* CsKPtCl3Br3 (R3m), (11-20) surface, 7.5 Å film: PBEsol E_vac − E_VBM 6.48 eV
* hcp copper (P6_3/mmc, No. 194), (10-11) facet, 9.8 Å thick: PBE electron work function 4.59 eV [experimental value: Cu (Fm-3m): work function = 4.48 eV (approximate, photoelectric threshold)]
* gallium aluminum antimonide Ga2Al3Sb5 (Imm2, No. 44): PET-MAD-S 1.6 (machine-learned potential) E_f -0.25 eV/atom
* Sc4AlCu3 intermetallic (Im-3m, No. 229): PW91 (remark: doubtful: it includes the strain energy of another functional's geometry) mixing enthalpy with respect to Pm-3m ScCu and Pm-3m ScAl 17.79 meV/atom
* zirconium titanium nitride ZrTi2N3 (I4/mmm, No. 139), (110) facet, 6.5 Å thick: PBE density of electronic states g(E) within roughly 0.2 eV on either side of the Fermi level 0.384 states/eV per atom
* tantalum tin selenide TaSnSe4 (P2/m, No. 10): r2SCAN+rVV10 density of electronic states g(E) within roughly 0.2 eV on either side of the Fermi level 0.401 states/eV per atom
* Zr5C2N3 (R-3m, No. 166), S_C, 1 in every 8 substituted: PBE density of electronic states g(E) within roughly 0.4 eV on either side of the Fermi level 0.293 states/eV per atom
* Cu2FeGeS4 (I-42m, No. 121), V_Cu (q = 0), simulation box of 32 atoms: r2SCAN (remark: not the ground state) density of electronic states g(E) within roughly 0.4 eV on either side of the Fermi level 0.195 states/eV per atom, spin polarisation of the electronic states near the Fermi level -14.29 %, total magnetic moment per cell 16.1 μ_B, largest local magnetic moment (spin contribution) 3.262 μ_B
* lanthanum niobium oxide La3NbO7 (Cmcm, No. 63): MACE-MPA-0 (machine-learned potential) V/N 15.2 Å³ per atom [experimental value: volume = 15.01 Å³/atom (diffraction)]
* β-brass (CuZn) (Pm-3m, No. 221), (110) facet, 10.5 Å thick: PBE electron work function 4.71 eV
* Pb4S3Se (R-3m, No. 166), (11-20) facet, 8.4 Å thick: PBE calculated smallest direct gap 1.288 eV
* gallium mononitride (I-4m2, No. 119), Ge_N, -2.4% biaxial strain in the (001) plane, 1/16 doping: PBE (remark: doubtful: the moment doesn't fit the electron count, so bands are partly filled on this k-mesh) total magnetic moment per cell 0.809 μ_B, largest local magnetic moment (spin contribution) 0.102 μ_B
* TaNbW2O8 (Cmm2): PET-OMAD-S (machine-learned potential) compression modulus 261 GPa
* CoNiSi2 (P21), (001) surface, 4.5 Å film: r2SCAN electron work function 4.77 eV
* NbW2C2N (P3m1, No. 156), S_N, 1 in every 4 substituted: LDA substitutional energy 2.21 eV
* AgAl6 intermetallic (R-3, No. 148), (11-20) facet, 3.8 Å thick: revPBE density of electronic states g(E) within roughly 0.2 eV on either side of the Fermi level 0.368 states/eV per atom
* InGaAsSb (P3m1, No. 156), (11-20) facet, 10.7 Å thick: PBEsol electron affinity χ 4.05 eV
* strontium chromium nitride Sr3CrN3 (P6_3/m, No. 176), (0001) facet, 7.9 Å thick: PBE (remark: doubtful) avg. NN distance r_NN 2.121 Å, height difference between the highest and lowest nuclei in the film 5.161 Å, minimum atomic pair distance r_min 1.727 Å
* gallium indium oxide GaInO3 (R3c, No. 161), Pb_In, doped with 12.5% lead: PBEsol largest local magnetic moment (spin contribution) 0.192 μ_B
* In4AlN2Sb3 (Cm, No. 8), Te_Sb (next to 4 In), 1 in every 9 substituted: PBE substitutional energy -0.59 eV
* La2YLuO6 (P3m1), (11-20) surface, 7.5 Å film: PBEsol calculated smallest direct gap 2.870 eV
* hafnium zirconium oxide HfZr3O8 (I-42m, No. 121): HSE06@PBE calculated largest spacing between adjacent energy levels near the Fermi level 6.178 eV, calculated E_LUMO − E_HOMO 6.178 eV
* Hf2TiCN2 (I4mm), W substituting for Ti, 1 in 5: PBE (remark: doubtful: it includes the strain energy of another functional's geometry) substitutional energy 3.02 eV
* B20 RuGe (P213), neutral Ge vacancy, 32-atom cell, Ge-rich: MACE-MPA-0 (machine-learned potential) E_form 2.47 eV